Simulation summary

| compound | symmetry | case | theory | calculated band gap [eV] | measured |
|---|---|---|---|---|---|
| V5Ru | Cmmm | +0.75% biaxial strain in the (100) plane | HISS+SOC | 0.00 | - |
| wurtzite-kesterite ZnAg₂SiS₄ | - | -3% uniaxial strain along [001], other dimensions held | HSE | 3.02 | unstrained ZnAg2SiS4 (monoclinic, Pc): band gap = 3.28 eV (direct) |
| AgCdSbO4 | I-4 | - | HSE | 1.50 | - |
| SnZrSSe₃ | P3m1 | at 1.5 GPa | rVV10 | 0.25 | - |
| CuNiRuNb | Pmmm | - | HSEsol | 0.00 | - |
| high-pressure clinoenstatite (magnesium metasilicate) | C2/c | -2.25% biaxial strain in the (001) plane | SCAN0 | 7.89 | unstrained MgSiO3 (enstatite, Pbca): band gap = 8.8 eV (300 K, normal-incidence specular reflectance) |
| As₂Se₃ (diarsenic triselenide) | C2/m | - | LDA | 0.49 | As2Se3 (amorphous): optical gap = 1.75 eV (approximate) |
| Cs2K2OIBr | I4mm | - | evGW0@PBEsol | 3.18 | - |
| ordered Si₀.₅Sn₀.₅ | P6̄m2 | -2% biaxial strain in the (0001) plane | M06-SX | 0.56 | - |
| Ag₂BaSiSe₄ | I4̄2m | +1% biaxial strain in the (001) plane | HISS | 1.61 | unstrained Ag2BaSiSe4 (tetragonal, I-42m): band gap = 1.83 eV |
| Mo₄TiNb | Cmm2 | - | GGA-PBEsol | 0.00 | - |
| Mg₂BaO₃ | Immm | +1.6% biaxial strain in the (100) plane | rSCAN | 3.70 | - |
| vanadium aluminium carbide MAX phase | - | +4.5% uniaxial strain along [1-100] | PBEsol+DMFT | 0.00 | unstrained V2AlC (MAX phase, P63/mmc): band gap = 0 eV (a metal, no gap) |
| HfRb₂Br₄I₂ | C2/m | - | GGA-PBEsol | 2.73 | - |
| TiCu₃LiTe₄ | P4̄3m | +1.5% biaxial strain in the (111) plane | HSEsol+SOC | 1.65 | unstrained TiCu3LiTe4 (P-43m): band gap = 1.34 eV (powder, diffuse reflectance) |
| Bi₂LaO₄Br | P4/mmm | +1.6% uniaxial strain along [100] | vdW-DF3-opt1 | 0.96 | - |
| Ta₂BiInO₈ | P1̄ | -1.6% biaxial strain in the (001) plane | optB88-vdW | 3.24 | - |
| HgSrKP | F4̄3m | - | GGA-PBEsol | 0.83 | - |
| Ca6PtAg | Amm2 | +1.5% uniaxial strain along [010] | r2SCAN+SOC | 0.00 | - |
| GaZrSc₂ | P4/mmm | - | HSEsol | 0.00 | - |
| MoAs₂ (molybdenum diarsenide) | P6₃/mmc | on the lattice of CrAs2 | PBEsol+DMFT | 0.00 | unstrained MoAs2 (C2/m): band gap = 0 eV (a metal, no gap) |
| Rb₃KBr₂Cl₂F₄ | Amm2 | - | HSE | 4.02 | - |
| Mo2VC | P63/mmc | - | GGA-PBEsol | 0.00 | - |
| MgIn₂Se₄ (magnesium indium selenide) | P4̄2m | - | revPBE0 | 2.75 | - |